DFT results

surface reaction SiICH₂CHCH₂* → SiCH₂CHCH₂* + I* on the Si-terminated PtSi(011) surface (axes b < a < c) | rev-vdW-DF2 (remark: this method missed its lab check) | activation barrier from the adsorbed reactant 0.40 eV
wurtzite AlN with 8.33% La on the cation sublattice, (0001) film under -2% biaxial strain, one quasirandom Al₄₄La₄N₄₈ supercell, lowest of the unconstrained polarization-reversal paths found, 48 f.u. reversed | r2SCAN+rVV10 (remark: not checked against measurements) | switching barrier 55.6 meV per formula unit
Ru-doped Rh(100) (one substitutional Ru in the topmost layer) | r2SCAN+rVV10 on rescaled rev-vdW-DF2 geometries (remark: the same calculation in rev-vdW-DF2 missed its lab check on pure metals) | substitution energy (Ru taken from solid Ru, Rh returned to solid Rh) 0.47 eV | segregation energy (from the like site 3.7 Å deep, negative if this site is favored) 0.39 eV
tetragonal diplatinum silicide (Pt₂Si) (I4/mmm, No. 139), (301) face, outer planes as cut: Pt/Si/Pt/Pt at depths of 0.0/0.3/0.6/1.3 Å, axes: 4.0 × 4.0 × 6.0 Å | r2SCAN+rVV10//rev-vdW-DF2 (remark: not checked against measurements) | work function 5.2 eV [experiment: Pt2Si (I4/mmm): work function = 5.17 eV (photoemission in ultrahigh vacuum)]
Al₃Ti deposition by thermal ALD with successive exposures of aluminum-terminated Al₃Ti(110) to TiBr₄, Al(N(CH₃)₂)3 and H₂, doses: 10 Pa for 2 s then 100 Pa for 10 s then 100 Pa for 10 s, with 5 s purges | a mean-field microkinetic model on rev-vdW-DF2 (worse than guessing on published processes) (remark: this model missed its lab check; saturation is unsure, as dense layers rebuild the surface; no growth of Al3Ti, with solid TiC favoured; that may be false, as this functional puts deposition too far uphill; the amount may depend on the film's assumed reach; not yet steady) | net Al growth per cycle (300 °C) 0.074 atoms/nm² | net Ti growth per cycle (300 °C) 0.025 atoms/nm²
C₂F₃Cl⁺ → CFCl⁺ + CF₂ (gas phase), parent molecule: chlorotrifluoroethylene | ωB97M-V//ωB97X-D3(BJ) (remark: not checked against measurements) | dissociation energy at 0 K 4.05 eV
t-phase HfO₂ (space group P42/nmc) with 6.25 cation% Gd and 6.25 cation% Ta, zero pressure, one Hf₂₈Gd₂Ta₂O₆₄ SQS | r2SCAN+rVV10 (remark: the tetragonal cell is distorted, and is tetragonal only on average) | volume per cation site 33.46 Å³
reaction Co(acac)* + H* → Co* + Hacac* on Al/Co-terminated CoAl(110), Hacac: acetylacetone (enol), acac: acetylacetonate | harmonic transition-state theory on optB88-vdW//rev-vdW-DF2 (remark: the same calculation in rev-vdW-DF2 missed its lab check on barriers; the program warned about an electronic state; only an estimate, as no saddle converged) | log10 of the forward rate constant in s⁻¹ (200 °C, per site at unit coverages) -11.2 | log10 of the forward rate constant in s⁻¹ (300 °C, per site at unit coverages) -6.7 | log10 of the forward rate constant in s⁻¹ (400 °C, per site at unit coverages) -3.5 | log10 of the backward rate constant in s⁻¹ (300 °C, per site at unit coverages) 4.5
the reaction Mo(CH2CHCH2)Cp(CO)2(g) + 14/3 O3(g) → Mo(s) + 6 CO2(g) + 4 CO(g) + 5 H2(g) | ωB97M(2) with measured sublimation enthalpies (remark: the same calculation in ωB97M-V missed its lab check) | reaction enthalpy at 298 K -35.38 eV
β-ZrF₄ (100) surface, reaction Zr(OCH3)* + F* + CH3OH(g) → Zr(OCH3)2* + HF(g) at a top Zr atom (originally bonded to 6 F), in-plane supercell area: 1.54 nm2 | r2SCAN+rVV10 (remark: not checked against measurements; a state may be metastable) | reaction energy of the ligand's uptake 0.28 eV
amorphous Ga-Zn oxide (Ga:Zn = 1:5), Zn atom (bonded to 3 O; to 4 O without the defect; 2.42 Å from the defect) at an O vacancy (charge 0; the missing O was bonded to 1 Ga and 2 Zn; nearest metals Ga at 1.6 Å, Zn at 1.7 Å, Zn at 2.4 Å, Zn at 2.8 Å and Zn at 2.8 Å) | DFT (r2SCAN) (remark: not checked against measurements; a learned potential made the glass; with the core hole its sign may differ) | initial-state Zn 1s binding-energy shift (relative to its element's mean in the defect-free film) 0.69 eV | initial-state Zn 1s binding-energy shift (relative to the same atom without the defect) 1.08 eV
rock-salt MgO with 1 Be for Mg in 16 formula units, (001) film at +2% biaxial strain, space group Cm | r2SCAN+rVV10 (remark: not checked against measurements) | effective coordination number of Be 3 | largest displacement of Be from its ideal site 0.65 Å | largest displacement of O from its ideal site 0.16 Å